Calculated properties

compound  symmetry  case  lab value  theory  result
tetragonal lithium indate  -  +2% biaxial strain in the (001) plane  LiInO2 (I41/amd): optical gap 4.0 eV (from a Tauc plot, at an unstated temperature, by diffuse reflectance, on a powder)  HSE06@PBE  calculated bandgap energy 3.38 eV
omeiite (OsAs2)  -  -  -  B3PW91  calculated Eg^dir 2.052 eV
titanium(IV) selenide  #141  -  -  SevenNet-0 (machine-learned potential)  heat of formation -1.00 eV atom⁻¹
rock salt rubidium hydride  -  -  band gap 4.91 eV (powder, optical transmission)  PBE+SOC  calculated Eg^dir 2.896 eV
body-centered cubic niobium metal  -  -  -  GGA-PBEsol  density of states within about 0.4 eV of the Fermi energy 1.338 states/eV per atom
SnGe  F-43m  -  -  GGA-PBE  density of states within about 0.4 eV of the Fermi energy 0.077 states/eV per atom; ΔE_mix vs. Fd-3m Ge and Fd-3m Sn 28.94 meV per atom
ordered Cs0.25Rb0.75Cl  #221  -  -  GGA-PBEsol  V/N 36.8 A^3/atom
Hf2CP  #166  -  -  GGA-PBEsol  phonon-limited basal-plane resistivity at room temperature 15.02 μΩ-cm; c-axis electron-phonon resistivity at room temperature 37.92 μΩ-cm; e-ph coupling constant 0.441; electron mean free path at room temperature 7.170 nm
Ru4TiAl3  Im-3m  -  -  r²SCAN  density of states within about 0.4 eV of the Fermi energy 0.599 states/eV per atom; formation energy referenced to the Pm-3m phases of RuAl and RuTi -37.42 meV per atom
beta-cristobalite silicon dioxide  #122  at 2 GPa  SiO2 (P42/mnm) at ambient pressure: optical gap 8.75 eV (single crystal, 290 K, optical absorption threshold)  DFT-LDA  calculated Eg^dir 6.707 eV
ordered AlP0.5As0.5  #115  +3% biaxial strain in the (001) plane  -  GGA-PBE  calculated bandgap energy 1.19 eV
ordered Ge0.75Si0.25  #115  +3% biaxial strain in the (001) plane, other dimensions held  -  GGA-PBE  ΔE vs. the undeformed cell 18.77 meV per atom; direction-averaged in-plane stress σip (positive for tension) 4.044 GPa